TaNb3Mo4 (Pmmm), -0.8% strain applied along the [010] axis
functional: HISS
density of states within about 0.2 eV of the Fermi energy: 0.528 states/eV per atom
strain energy: 0.613 meV per atom
stress along the uniaxial loading direction (positive for tension): -0.747 GPa

MgCeSn (I4/mmm), +1% equibiaxial strain in (100)
functional: PBEsol
density of states within about 0.2 eV of the Fermi energy: 2.863 states/eV per atom
near-EF spin polarization: 76.53 %
maximum local spin moment: 0.770 Bohr magnetons
strain energy: 1.674 meV per atom
mean in-plane stress σ∥ (positive = tensile): 0.979 GPa
measured: unstrained MgCeSn (Pnma): ordered moment 1.45 μB (for Ce, 2 K, neutron powder diffraction)

La3YBi4 (Cmmm), [100]–[001] shear strain: +4.5%
functional: BEEF-vdW
density of states within about 0.2 eV of the Fermi energy: 0.128 states/eV per atom
strain energy: 11.52 meV per atom
τ: 2.263 GPa

Sc5SbBi4 (Immm)
functional: r2SCAN+rVV10
density of states within about 0.2 eV of the Fermi energy: 0.158 states/eV per atom

Ti3Mo2Zn (P4/mmm)
functional: HSE06
density of states within about 0.2 eV of the Fermi energy: 0.856 states/eV per atom
second-order elastic constant C11: 224.2 GPa
second-order elastic constant C12: 137.3 GPa
second-order elastic constant C13: 95.95 GPa
second-order elastic constant C33: 211.8 GPa
second-order elastic constant C44: -45.92 GPa

Ga2AsBi (R3m)
functional: LDA
density of states within about 0.2 eV of the Fermi energy: 0.092 states/eV per atom

Sr4ZnIn (P4/mmm)
functional: HSE12s
density of states within about 0.2 eV of the Fermi energy: 0.733 states/eV per atom

HfZrMo4 (F-43m)
functional: PBEsol+SOC
density of states within about 0.2 eV of the Fermi energy: 0.553 states/eV per atom

WRu2In (P4/mmm)
functional: PBEsol
density of states within about 0.2 eV of the Fermi energy: 0.806 states/eV per atom
mean magnitude of the group velocity on the Fermi surface: 4.673 10⁵ m/s
modulus of rigidity (Hill average): 85.51 GPa
modulus of elasticity (Hill average): 226.7 GPa
second-order elastic constant C11: 343.2 GPa
second-order elastic constant C12: 122.7 GPa

NaPd2 (Fd-3m)
functional: HISS
density of states within about 0.2 eV of the Fermi energy: 0.400 states/eV per atom

LaAgO3 (R-3c)
functional: PBEsol
density of states within about 0.2 eV of the Fermi energy: 0.193 states/eV per atom

Sc3AuIn2Al3 (P-62m)
functional: HSE12
density of states within about 0.2 eV of the Fermi energy: 0.305 states/eV per atom